Q: What does MACE-MPA-0 (machine-learned potential) give for PbHgTe2 [R-3m, rhombohedral]?
A: The mean atomic volume is 32.0 Å³ per atom.

Task: estimate the MEAM (force field) result for Co3Pd [Imm2, orthorhombic].
Answer: mean atomic volume 12.4 Å³ per atom

Q: What does GFN1-xTB (tight binding) give for Si3GeSn2 [Imm2, orthorhombic] (+0.5% (001) biaxial strain)?
A: The mean atomic volume is 25.6 Å³ per atom.

Task: estimate the PBEsol result for vacancy-ordered double perovskite Rb2SeBr6.
Answer: mean atomic volume 31.9 Å³ per atom

Q: What does r2SCAN+SOC give for delafossite CuGaO2 [R-3m, rhombohedral]?
A: The mean atomic volume is 10.9 Å³ per atom.
In the lab, it shows a volume of 11.32 Å³/atom (diffraction).

Task: estimate the PBEsol result for Cu6GaSn [Pmm2] (+0.8% biaxial strain in the (001) plane).
Answer: mean atomic volume 13.1 Å³ per atom

Q: What does PET-OMAD-S+D3(BJ) (machine-learned potential) give for 1T-SnSe2 [P-3m1, trigonal] (+1.2% (0001) biaxial strain) (remark: doubtful: it relaxed to a cell whose proportions differ from the given one's by over 8%)?
A: The mean atomic volume is 23.4 Å³ per atom.
Experimentally, unstrained SnSe2 (P-3m1) has a volume of 25.74 Å³/atom (diffraction).

Task: estimate the EAM (force field) result for B11 TiAg (-1.5% [100] uniaxial strain).
Answer: mean atomic volume 17.6 Å³ per atom
In the lab, unstrained TiAg (P4/mmm) shows a volume of 17.17 Å³/atom (diffraction).

Task: estimate the PBE result for B2 MgLi.
Answer: mean atomic volume 20.1 Å³ per atom

Q: What does AM05 give for CuGaBTe4 [I-4, tetragonal] (-1% [001] uniaxial strain)?
A: The mean atomic volume is 25.8 Å³ per atom.

Task: estimate the Tersoff (force field) result for SiGe [Pmm2, orthorhombic] (+1.6% (001) biaxial strain).
Answer: mean atomic volume 21.7 Å³ per atom

Q: What does vdW-DF-cx give for Ti2Cl3I3 [Pm, monoclinic]?
A: The mean atomic volume is 30.0 Å³ per atom.

Task: estimate the PBEsol result for Ge2BiSbTe5 [Cm].
Answer: mean atomic volume 30.5 Å³ per atom

Task: estimate the PBEsol result for Pb2NiWO6 [Fm-3m, cubic].
Answer: mean atomic volume 12.3 Å³ per atom

Q: What does rVV10 give for WPtSe4 [P3m1]?
A: The mean atomic volume is 22.5 Å³ per atom.

Task: estimate the r2SCAN+SOC result for HgIn [R-3m, rhombohedral].
Answer: mean atomic volume 25.2 Å³ per atom
In the lab, it shows a volume of 24.34 Å³/atom (diffraction).

Task: estimate the rev-vdW-DF2 result for ScAlN2 [R-3m, rhombohedral] (+0.5% (10-10) biaxial strain).
Answer: mean atomic volume 10.0 Å³ per atom

Q: What does LDA give for NiC3P4 [I-42m]?
A: The mean atomic volume is 11.1 Å³ per atom.

Q: What does PBEsol give for CrS [P63/mmc]?
A: The mean atomic volume is 13.3 Å³ per atom.
When CrS (P63/mmc) is measured, the volume is 14.81 Å³/atom (diffraction).

Q: What does PBEsol give for Sr2ZnTeO6 [I4/m, tetragonal]?
A: The mean atomic volume is 12.5 Å³ per atom.

Task: estimate the PBE result for orthorhombic ZnSiN2 [Pna21].
Answer: mean atomic volume 10.6 Å³ per atom

Task: estimate the PET-OMAD-S (machine-learned potential) result for NaLiSbNbS6 [R3, rhombohedral].
Answer: mean atomic volume 24.3 Å³ per atom

Q: What does PET-OMat-S (machine-learned potential) give for PbSi2C2Sn [P3m1]?
A: The mean atomic volume is 18.2 Å³ per atom.

Task: estimate the PBEsol result for hexagonal FeTe [P6_3/mmc, hexagonal] (+0.5% [0001] uniaxial strain).
Answer: mean atomic volume 17.4 Å³ per atom
In the lab, unstrained FeTe (P63/mmc) shows a volume of 17.67 Å³/atom (diffraction).